{"compound": "TaP", "space_group": "I4₁md", "system": "shear strain of +1.12% between the [100] and [001] directions", "method": "PBEsol", "remark": "without LO-TO splitting", "highest zone-center phonon [cm⁻¹]": 410, "observed": "unstrained TaP (I41md): highest zone-centre phonon = 411 cm⁻¹ (single crystal, Raman at room temperature)"}
{"compound": "Ga₃MnY₈", "space_group": "P6₃mc", "method": "PBE", "lattice constant a [Å]": 10.11, "lattice constant c [Å]": 6.945}